Computed values

DFT (r2SCAN) gives tetragonal Hf2Pd9Cu (space group P4/mmm, No. 123) a modulus of rigidity (G) of 67.9 GPa, a Young's modulus of elasticity of 181 GPa, a Poisson's coefficient ν of 0.33, a density of 12.5 g/cc, a K of 182 GPa and an A^U of 1.1.
DFT (r2SCAN) predicts that L12 TmPt3 has a heat of formation of -1.17 eV per atom. As measured, it has a formation enthalpy of -364.4 kJ/mol (powder, direct synthesis calorimetry).